Q: What does ωB97X give for InSeS [#14]?
A: The calculated Eg^dir is 6.660 eV.

Task: estimate the HSE06 result for Na₂TaBiO₆ [#146] ((101̄0) biaxial strain, ε∥ = +1.6%, ε⊥ = 0).
Answer: calculated Eg^dir 2.682 eV

Q: What does r2SCAN+D3(BJ) give for PdPtSn₂S₈ [#2] (biaxially strained by +3.6% in the (100) plane)?
A: The calculated Eg^dir is 0.985 eV.

Q: What does B3LYP give for zinc metavanadate (ZnV₂O₆) [#5] (biaxially strained by +0.75% in the (100) plane)?
A: The calculated Eg^dir is 4.461 eV.
Experimentally, unstrained ZnV2O6 (C2/m) has a smallest direct gap of 2.6 eV (powder, diffuse reflectance).

Task: estimate the PBEsol result for CdHgZn₂S₄ [#111] ([110]–[001] shear strain: +5.4%).
Answer: calculated Eg^dir 0.854 eV

Q: What does revPBE0 give for In₃AlSb₄ [#38]?
A: The calculated Eg^dir is 1.364 eV.

Q: What does HSE06 give for MgZrN2 [R-3m] (-3% biaxial strain in the (0001) plane)?
A: The calculated Eg^dir is 2.806 eV.

Q: What does PBEsol give for CaAl₂Te₄ [#97]?
A: The calculated Eg^dir is 1.384 eV.

Q: What does HSE06 give for In₂GaAlP₄ [#160]?
A: The calculated Eg^dir is 1.779 eV.

Task: estimate the HSE06 result for Ba₂NF [#166].
Answer: calculated Eg^dir 1.935 eV

Q: What does M06 give for aluminum monoxycarbide (Al₂CO) [#166] (biaxially strained by +2% in the (112̄0) plane)?
A: The calculated Eg^dir is 2.388 eV.

Q: What does PBEsol give for LuAgSe2 [P2/m]?
A: The calculated Eg^dir is 1.240 eV.

Q: What does LDA give for MgCdO₂ [#160]?
A: The calculated Eg^dir is 0.695 eV.

Task: estimate the LC-ωPBE result for SiC [Imm2] (+1.6% biaxial strain in the (100) plane, other dimensions held).
Answer: calculated Eg^dir 7.777 eV
Experiment gives unstrained SiC (3C, F-43m) a smallest direct gap of 6.0 eV (298 K).

Task: estimate the revPBE0 result for In₇As₂Sb₅ [#160] (+0.75% [112̄0] uniaxial strain).
Answer: calculated Eg^dir 0.381 eV, E_strained − E_unstrained 0.465 meV per atom and uniaxial stress (+ tensile, − compressive) 0.548 GPa

Q: What does HSE06 give for zinc blende beryllium sulfide [#216]?
A: The calculated Eg^dir is 6.818 eV.

Task: estimate the PBEsol result for Ca3BPO3 [P63/mmc].
Answer: calculated Eg^dir 2.492 eV

Task: estimate the EV93 result for Li2PdH4 [I4/mmm].
Answer: calculated Eg^dir 2.336 eV

Task: estimate the r2SCAN+D3(BJ)-ATM result for NaRbBi₂Se₄ [#5] (at the lattice parameters of NaRbBi₂S₄).
Answer: calculated Eg^dir 1.269 eV

Q: What does HSE06 give for MgZn5CdO7 [Cm]?
A: The calculated Eg^dir is 2.333 eV.

Task: estimate the HSEsol result for CuGaSi₂O₆ [#155].
Answer: calculated Eg^dir 2.053 eV

Q: What does HSE06 give for LiCaN [#131]?
A: The calculated Eg^dir is 2.442 eV.

Q: What does WC give for Li4CdN2 [R-3m]?
A: The calculated Eg^dir is 1.357 eV.

Task: estimate the WC result for KRbTeSe [#156].
Answer: calculated Eg^dir 0.932 eV